Calculated properties

According to DFT (r2SCAN), Au2Pd7Ba3 (space group R-3m, #166) has a volume of 21 Å³/atom.
According to DFT (r2SCAN), BaK4Ge3O9 (space group C2, #5) has a volume of 17 Å³/atom. When BaK4Ge3O9 (C2) is measured, the volume is 17.34 Å³/atom (diffraction).
According to DFT (r2SCAN), CaPdGa6 (space group P4/mmm) has a volume of 19 Å³/atom.
At the DFT (r2SCAN) level, BaCaInGa (space group F-43m) shows a volume of 32 Å³/atom.